DFT results

## orthorhombic Ge2SSe (Amm2)
HSE03 results
calculated band gap E_g: 0.71 eV
experiment: Ge2SSe (alloy, Pnma): band gap = 1.38 eV (polarised absorption and photoreflectance)